Simulation summary

| compound | space group | expt. | method | remark | result |
|---|---|---|---|---|---|
| LaPdGe2Sn | I4mm | - | PET-OMat-S (machine-learned potential) | - | shear modulus (Hill average) 25.08 GPa; Young's modulus (Hill average) 67.95 GPa; elastic constant C11 107.2 GPa; elastic constant C12 66.16 GPa; elastic constant C13 57.47 GPa; elastic constant C33 126.3 GPa |
| Mg2Ge2PSb3 | C2 | - | PET-OMAD-S (machine-learned potential) | - | shear modulus (Hill average) 17.71 GPa; Young's modulus (Hill average) 47.08 GPa; highest zone-centre vibration of the computed cell 345.6 cm⁻¹; Poisson's ratio (Hill average) 0.329; longitudinal speed of sound in a polycrystal 4.017 km/s; transverse speed of sound in a polycrystal 2.026 km/s |
| CrRe3Fe2Al2 | Fmmm | - | SevenNet-0 (machine-learned potential) | doubtful: it relaxed to a cell whose proportions differ from the given one's by over 8% | shear modulus (Hill average) 38.75 GPa; Young's modulus (Hill average) 109.2 GPa; highest zone-centre vibration of the computed cell 348.3 cm⁻¹; energy of mixing from Cr2FeAl and Re2FeAl in the Pmmm structure -30.16 meV/atom; Poisson's ratio (Hill average) 0.410; longitudinal speed of sound in a polycrystal 4.582 km/s |
| BaCuF4 | P4/mbm | - | PBEsol | - | shear modulus (Hill average) 21.69 GPa; Young's modulus (Hill average) 58.10 GPa; largest spin moment on one atom 0.704 μB; Poisson's ratio (Hill average) 0.340; longitudinal speed of sound in a polycrystal 4.326 km/s; transverse speed of sound in a polycrystal 2.132 km/s |
| GdNiAs | P6_3/mmc | - | SevenNet-0 (machine-learned potential) | - | shear modulus (Hill average) 30.15 GPa; Young's modulus (Hill average) 82.21 GPa; elastic constant C11 165.9 GPa; elastic constant C12 107.4 GPa; elastic constant C13 72.53 GPa; elastic constant C33 108.5 GPa |
| BaYAgSSe2 | Cmcm | - | PET-MAD-S 1.6+D3(BJ) (machine-learned potential) | - | shear modulus (Hill average) 29.40 GPa; Young's modulus (Hill average) 74.07 GPa; Poisson's ratio (Hill average) 0.260; longitudinal speed of sound in a polycrystal 3.997 km/s; transverse speed of sound in a polycrystal 2.277 km/s; elastic Debye temperature 255.7 K |
| YVO4 | I41/amd | Young's modulus 133 GPa, C11 244.5 GPa (zircon, 300 K, ultrasonic), C12 48.9 GPa, C13 81.2 GPa, C33 313.7 GPa (zircon, 300 K, ultrasonic) | PBEsol | - | shear modulus (Hill average) 50.69 GPa; Young's modulus (Hill average) 135.5 GPa; elastic constant C11 248.0 GPa; elastic constant C12 50.60 GPa; elastic constant C13 87.21 GPa; elastic constant C33 316.1 GPa |
| hcp Ba | P63/mmc | Ba (Im-3m): shear modulus 5 GPa; Ba (bcc, Im-3m): Young's modulus 12.7 GPa | PET-OMAD-S (machine-learned potential) | - | shear modulus (Hill average) 4.36 GPa; Young's modulus (Hill average) 10.72 GPa; elastic constant C11 12.65 GPa; elastic constant C12 7.37 GPa; elastic constant C13 0.31 GPa; elastic constant C33 18.35 GPa |
| CaOCl | C2/m | - | PBEsol | - | shear modulus (Hill average) 9.15 GPa; Young's modulus (Hill average) 23.12 GPa; Poisson's ratio (Hill average) 0.263; longitudinal speed of sound in a polycrystal 3.350 km/s; transverse speed of sound in a polycrystal 1.901 km/s |
| K2Ca2AsP | P-4m2 | - | PBEsol | - | shear modulus (Hill average) 12.89 GPa; Young's modulus (Hill average) 33.96 GPa; elastic constant C11 47.36 GPa; elastic constant C12 29.55 GPa; elastic constant C13 16.17 GPa |
| LaAuSeTe | R-3m | - | SevenNet-l3i5 (machine-learned potential) | - | shear modulus (Hill average) 10.19 GPa; Young's modulus (Hill average) 27.77 GPa; elastic constant C11 73.41 GPa; elastic constant C12 51.96 GPa; elastic constant C13 14.71 GPa; elastic constant C33 34.96 GPa |
| K2SiCl6 | Fm-3m | - | WC | - | shear modulus (Hill average) 8.98 GPa; Young's modulus (Hill average) 22.70 GPa; elastic constant C11 24.16 GPa; elastic constant C12 11.90 GPa; elastic constant C44 11.61 GPa |